InAl3O6 [Pm] by SevenNet-0 (machine-learned potential) => atomic volume 11.1 Å³/atom
GeSn [I-4m2], pressure: 4 GPa by GFN1-xTB (tight binding) => atomic volume 19.3 Å³/atom
cubic calcium titanate [Pm-3m] by PET-OMAD-S (machine-learned potential) => atomic volume 11.3 Å³/atom; vs expt.: CaTiO3 (Pnma): volume = 11.18 Å³/atom (diffraction)
NiPtSi [F-43m] by DFT-LDA => atomic volume 13.4 Å³/atom
Cs3F9Fe2Zn [P6_3/mmc] by PBE+U => atomic volume 16.8 Å³/atom
CdCoPd2Zr8 [P4/mmm] by GGA-PBE => atomic volume 20.4 Å³/atom
Mn3Sn2V3 [Amm2], (001) in-plane biaxial strain of -0.8% by SevenNet-l3i5 (machine-learned potential) => atomic volume 14.4 Å³/atom
W2MoO9 [Cmmm], -2.4% uniaxial strain along [010] by GGA-PBEsol => atomic volume 14.8 Å³/atom